Computed values

| Crystal | Space group | System | observed | Theory | Average volume per atom [Å3/atom] |
|---|---|---|---|---|---|
| YSO | Cmce, No. 64 | - | - | r2SCAN+D3(BJ) | 16.4 |
| β-NbNO | - | biaxially strained by +1.5% in the (010) plane | unstrained NbNO (P21/c): volume 10.65 Å³/atom (diffraction) | PET-OMat-S+D3(BJ) (machine-learned potential) | 11.1 |